First-principles data

| crystal | space group | functional | average volume per atom [Å³/atom] | experiment |
|---|---|---|---|---|
| ScHCl2 | P6_3/mmc, no. 194 | rev-vdW-DF2 | 16.7 | - |
| NaPt3Si2 | Imma, no. 74 | r2SCAN meta-GGA | 16.6 | - |
| VTe4 | P4/mcc, no. 124 | r2SCAN+rVV10 | 29.4 | - |
| SrIr2O6 | Pnma, no. 62 | r2SCAN meta-GGA | 12.4 | - |
| CdZn15O16 | Cm | r2SCANh | 12.0 | - |
| pyrochlore Lu2Ge2O7 | Fd-3m | HSE06 hybrid DFT | 10.8 | Lu2Ge2O7 (P41212): volume = 12.57 Å³/atom (diffraction) |
| SrTeO4 | Pbcn, no. 60 | PBE0 | 15.4 | volume = 15.40 Å³/atom (295 K, diffraction) |
| LiGa(CO3)2 | R-3, no. 148 | r2SCAN+rVV10 | 8.8 | - |